Simulation summary

Hg2Cd4S3Se3 [P3m1, No. 156] by MACE-MPA-0 (machine-learned potential) -> Voigt–Reuss–Hill shear modulus 13.47 GPa, Young's modulus (Voigt–Reuss–Hill average) 36.64 GPa, elastic constant C11 61.09 GPa, elastic constant C12 36.85 GPa, elastic constant C13 30.22 GPa, elastic constant C33 77.06 GPa
Ba2LaNbO6 [Fm-3m], on the lattice of Ba2LuNbO6 by DFT (PBE) -> Voigt–Reuss–Hill shear modulus 69.58 GPa, Young's modulus (Voigt–Reuss–Hill average) 186.7 GPa, elastic constant C11 377.0 GPa, elastic constant C12 105.9 GPa, elastic constant C44 43.00 GPa
Ga3PAs2 [P3m1, No. 156] by GFN1-xTB (tight binding) -> Voigt–Reuss–Hill shear modulus 31.93 GPa, Young's modulus (Voigt–Reuss–Hill average) 81.52 GPa, elastic constant C11 108.8 GPa, elastic constant C12 40.62 GPa, elastic constant C13 33.37 GPa, elastic constant C33 114.9 GPa
rock-salt barium sulfide [Fm-3m, No. 225] by PET-OMat-S (machine-learned potential) -> Voigt–Reuss–Hill shear modulus 24.15 GPa, Young's modulus (Voigt–Reuss–Hill average) 60.67 GPa, elastic constant C11 89.74 GPa, elastic constant C12 17.39 GPa, elastic constant C44 18.32 GPa, ν_VRH 0.256
SnGe6Pb [Pm, No. 6] by MACE-MPA-0 (machine-learned potential) -> Voigt–Reuss–Hill shear modulus 23.30 GPa, Young's modulus (Voigt–Reuss–Hill average) 60.98 GPa
Hg3SSe2 [I-4m2, No. 119] by SevenNet-0 (machine-learned potential) -> Voigt–Reuss–Hill shear modulus 9.95 GPa, Young's modulus (Voigt–Reuss–Hill average) 27.74 GPa, elastic constant C11 61.29 GPa, elastic constant C12 29.94 GPa, elastic constant C13 39.59 GPa, elastic constant C33 51.18 GPa
SnRu4Si3 [R3, No. 146] by DFT (PBEsol) -> Voigt–Reuss–Hill shear modulus 96.40 GPa, Young's modulus (Voigt–Reuss–Hill average) 250.6 GPa, elastic constant C11 347.7 GPa, elastic constant C12 154.7 GPa, elastic constant C13 132.5 GPa, elastic constant C33 342.0 GPa
SnPb2Se3 [P-3m1, No. 164] by DFT (PBE) -> Voigt–Reuss–Hill shear modulus 27.94 GPa, Young's modulus (Voigt–Reuss–Hill average) 69.92 GPa, elastic constant C11 82.06 GPa, elastic constant C12 23.55 GPa, elastic constant C13 34.98 GPa, elastic constant C33 70.88 GPa
iron [Fm-3m, No. 225] by PET-MAD-S 1.6 (machine-learned potential) -> Voigt–Reuss–Hill shear modulus 150.1 GPa, Young's modulus (Voigt–Reuss–Hill average) 374.5 GPa, elastic constant C11 370.6 GPa, elastic constant C12 184.8 GPa, elastic constant C44 207.2 GPa, ν_VRH 0.247; vs experiment: Fe (Im-3m): Young's modulus 197 GPa (298 K); Fe (bcc, Im-3m): Poisson's ratio 0.293; Fe (α, Im-3m): shear modulus 80 GPa (298 K)
Mg2Cd2S3Te [P3m1, No. 156] by MACE-MPA-0 (machine-learned potential) -> Voigt–Reuss–Hill shear modulus 14.37 GPa, Young's modulus (Voigt–Reuss–Hill average) 38.97 GPa, elastic constant C11 62.04 GPa, elastic constant C12 36.69 GPa, elastic constant C13 32.10 GPa, elastic constant C33 80.42 GPa
Cd4SeTe3 [Pmm2, No. 25] by r²SCAN+D3(BJ) -> Voigt–Reuss–Hill shear modulus 14.04 GPa, Young's modulus (Voigt–Reuss–Hill average) 38.18 GPa, ν_VRH 0.360, polycrystalline P-wave velocity 3.344 km s⁻¹, transverse acoustic velocity vT in polycrystalline form 1.564 km s⁻¹
CdMg4O5 [Immm, No. 71] by SevenNet-l3i5+D3(BJ) (machine-learned potential) -> Voigt–Reuss–Hill shear modulus 88.87 GPa, Young's modulus (Voigt–Reuss–Hill average) 223.9 GPa, ν_VRH 0.260, polycrystalline P-wave velocity 7.638 km s⁻¹, transverse acoustic velocity vT in polycrystalline form 4.350 km s⁻¹, Debye temperature ΘD from the average sound velocity 662.9 K
HfZrN2 [P4/mmm, No. 123], cell parameters taken from ZrTiN2 by MACE-MPA-0 (machine-learned potential) -> Voigt–Reuss–Hill shear modulus 162.4 GPa, Young's modulus (Voigt–Reuss–Hill average) 428.6 GPa, elastic constant C11 593.0 GPa, elastic constant C12 359.5 GPa, elastic constant C13 229.2 GPa, elastic constant C33 750.4 GPa
Sn4Se3S [Pm-3m, No. 221], cell parameters taken from Pb4Se3S by optB88-vdW -> Voigt–Reuss–Hill shear modulus 25.98 GPa, Young's modulus (Voigt–Reuss–Hill average) 64.00 GPa, elastic constant C11 97.15 GPa, elastic constant C12 11.11 GPa, elastic constant C44 18.30 GPa, ν_VRH 0.232
silica [I41/amd, No. 141] by PET-MAD-S 1.6 (machine-learned potential) -> Voigt–Reuss–Hill shear modulus 165.5 GPa, Young's modulus (Voigt–Reuss–Hill average) 403.5 GPa, elastic constant C11 496.9 GPa, elastic constant C12 107.0 GPa, elastic constant C13 144.2 GPa, elastic constant C33 375.9 GPa; vs experiment: SiO2 (amorphous): shear modulus 30 GPa; SiO2 (amorphous, vitreous silica): Young's modulus 72 GPa
AlScN2 [P4/mmm, No. 123] by DFT (PBEsol) -> Voigt–Reuss–Hill shear modulus 177.7 GPa, Young's modulus (Voigt–Reuss–Hill average) 422.8 GPa, elastic constant C11 487.5 GPa, elastic constant C12 65.05 GPa, elastic constant C13 133.4 GPa
rutile MnF2 [P42/mnm] by DFT (PBEsol) -> Voigt–Reuss–Hill shear modulus 27.00 GPa, Young's modulus (Voigt–Reuss–Hill average) 74.09 GPa, maximum local spin moment 4.416 Bohr magnetons, transverse acoustic velocity vT in polycrystalline form 2.617 km s⁻¹, Debye temperature ΘD from the average sound velocity 373.2 K; vs experiment: shear modulus 29.99 GPa (rutile, 293 K, Hill average of single-crystal constants, pulse ultrasonic), ordered moment 5.04 μB (rutile, single crystal, for Mn, high-energy nonresonant magnetic x-ray diffraction), transverse speed of sound 2.804 km/s (rutile, 298 K, isotropic Hill average from single-crystal elastic constants, resonance), Debye temperature 393 K (from elastic constants)
wurtzite InSb [P63mc], at 0.5 GPa by DFT (PBE) (remark: doubtful) -> Voigt–Reuss–Hill shear modulus 17.40 GPa, Young's modulus (Voigt–Reuss–Hill average) 45.43 GPa, elastic constant C11 63.03 GPa, elastic constant C12 32.23 GPa, elastic constant C13 20.34 GPa, elastic constant C33 78.98 GPa; vs experiment: InSb (F-43m) at ambient pressure: shear modulus 22.1 GPa (isotropic average of measured elastic constants); InSb (zincblende, F-43m) at ambient pressure: Young's modulus 61.9 GPa (isotropic polycrystal average)
V2SeS [P-6m2, No. 187] by PET-MAD-S 1.6 (machine-learned potential) -> Voigt–Reuss–Hill shear modulus 94.98 GPa, Young's modulus (Voigt–Reuss–Hill average) 231.4 GPa, elastic constant C11 210.1 GPa, elastic constant C12 74.55 GPa, elastic constant C13 95.72 GPa, elastic constant C33 307.2 GPa
GaInS2 [P-6m2, No. 187] by MACE-MPA-0+D3(BJ) (machine-learned potential) -> Voigt–Reuss–Hill shear modulus 16.01 GPa, Young's modulus (Voigt–Reuss–Hill average) 39.38 GPa, elastic constant C11 83.51 GPa, elastic constant C12 29.08 GPa, elastic constant C13 -3.04 GPa, elastic constant C33 36.91 GPa
TiHfS4 [P-3m1, No. 164] by SevenNet-l3i5+D3(BJ) (machine-learned potential) -> Voigt–Reuss–Hill shear modulus 31.97 GPa, Young's modulus (Voigt–Reuss–Hill average) 77.13 GPa, elastic constant C11 138.3 GPa, elastic constant C12 31.42 GPa, elastic constant C13 12.67 GPa, elastic constant C33 52.46 GPa
SnGe [P3m1, No. 156] by PET-OMAD-S (machine-learned potential) -> Voigt–Reuss–Hill shear modulus 22.89 GPa, Young's modulus (Voigt–Reuss–Hill average) 59.36 GPa, elastic constant C11 79.91 GPa, elastic constant C12 33.99 GPa, elastic constant C13 29.44 GPa, elastic constant C33 93.45 GPa
TiNbMo2O10 [P4mm] by PET-OMat-S (machine-learned potential) -> Voigt–Reuss–Hill shear modulus 36.09 GPa, Young's modulus (Voigt–Reuss–Hill average) 90.50 GPa, elastic constant C11 175.8 GPa, elastic constant C12 48.09 GPa, elastic constant C13 40.60 GPa, elastic constant C33 50.28 GPa
gallium nitride by PET-OMAD-S (machine-learned potential) -> Voigt–Reuss–Hill shear modulus 102.3 GPa, Young's modulus (Voigt–Reuss–Hill average) 258.6 GPa, elastic constant C11 333.3 GPa, elastic constant C12 130.2 GPa, elastic constant C13 86.58 GPa, elastic constant C33 366.8 GPa; vs experiment: shear modulus 118 GPa, Young's modulus 295 GPa (nanoindentation), C11 374 GPa (wurtzite), C12 145 GPa (single crystal, 300 K), C13 106 GPa (wurtzite, single crystal, bulk), C33 398 GPa (wurtzite)
zinc telluride [P6422, No. 181] by PET-MAD-S 1.6 (machine-learned potential) -> Voigt–Reuss–Hill shear modulus 30.53 GPa, Young's modulus (Voigt–Reuss–Hill average) 76.97 GPa, ν_VRH 0.261, polycrystalline P-wave velocity 3.909 km s⁻¹, transverse acoustic velocity vT in polycrystalline form 2.224 km s⁻¹, Debye temperature ΘD from the average sound velocity 248.6 K; vs experiment: ZnTe (F-43m): shear modulus 23 GPa (polycrystal, 298 K), Young's modulus 61.1 GPa, Poisson's ratio 0.3 (isotropic average of measured elastic constants), longitudinal speed of sound 3.8 km/s (298 K); ZnTe (cubic, F-43m): Debye temperature 225 K (single crystal)
RuNiGeSi [P4mm] by MACE-MPA-0 (machine-learned potential) -> Voigt–Reuss–Hill shear modulus 38.40 GPa, Young's modulus (Voigt–Reuss–Hill average) 107.7 GPa, elastic constant C11 319.9 GPa, elastic constant C12 138.6 GPa, elastic constant C13 150.7 GPa, elastic constant C33 193.8 GPa
ScInO3 [C2/m] by SevenNet-0 (machine-learned potential) -> Voigt–Reuss–Hill shear modulus 31.36 GPa, Young's modulus (Voigt–Reuss–Hill average) 87.23 GPa, ν_VRH 0.391, polycrystalline P-wave velocity 5.754 km s⁻¹, transverse acoustic velocity vT in polycrystalline form 2.437 km s⁻¹, Debye temperature ΘD from the average sound velocity 348.2 K
SnSi7 [P-43m, No. 215], cell parameters taken from Si7Ge by DFT-LDA -> Voigt–Reuss–Hill shear modulus 58.25 GPa, Young's modulus (Voigt–Reuss–Hill average) 148.7 GPa, elastic constant C11 169.0 GPa, elastic constant C12 81.83 GPa, elastic constant C44 70.73 GPa, ν_VRH 0.277
CdSc2Te4 [I-4] by SevenNet-l3i5 (machine-learned potential) -> Voigt–Reuss–Hill shear modulus 7.95 GPa, Young's modulus (Voigt–Reuss–Hill average) 21.18 GPa, elastic constant C11 27.71 GPa, elastic constant C12 17.68 GPa, elastic constant C13 17.58 GPa, elastic constant C33 28.21 GPa
Al2BiLuO6 [Fm-3m, No. 225] by MACE-MPA-0 (machine-learned potential) -> Voigt–Reuss–Hill shear modulus 122.5 GPa, Young's modulus (Voigt–Reuss–Hill average) 304.9 GPa, elastic constant C11 332.6 GPa, elastic constant C12 131.8 GPa, elastic constant C44 140.0 GPa
IrRu3O8 [C2/m, No. 12] by GFN1-xTB (tight binding) -> Voigt–Reuss–Hill shear modulus 66.25 GPa, Young's modulus (Voigt–Reuss–Hill average) 176.1 GPa, ν_VRH 0.329, polycrystalline P-wave velocity 5.703 km s⁻¹, transverse acoustic velocity vT in polycrystalline form 2.878 km s⁻¹, Debye temperature ΘD from the average sound velocity 434.8 K
cubic cesium lithium molybdate by r2SCAN meta-GGA -> Voigt–Reuss–Hill shear modulus 13.74 GPa, Young's modulus (Voigt–Reuss–Hill average) 36.64 GPa, elastic constant C11 47.07 GPa, elastic constant C12 31.42 GPa, elastic constant C44 20.02 GPa